Calculated properties

| crystal | symmetry | case | theory | result | experiment |
|---|---|---|---|---|---|
| orthorhombic In₅P₂Sb₃ | Imm2 | under uniaxial strain of +2% in the [010] direction, other dimensions fixed | DFT (r2SCAN) | strain energy per atom 3.340 meV per atom; uniaxial stress σ (positive in tension) 1.731 GPa | - |
| cubic LaPd₃B | Pm3̄m | - | DFT (r2SCAN) | unit-cell edge length a 4.392 Å; mass density 9.191 g/cm3; mean nearest-neighbor separation 2.378 Å; shortest Pd–neighbor distance in the first coordination shell 2.196 Å; d_max from Pd to its first coordination shell 2.196 Å | a = 4.229 Å (diffraction) |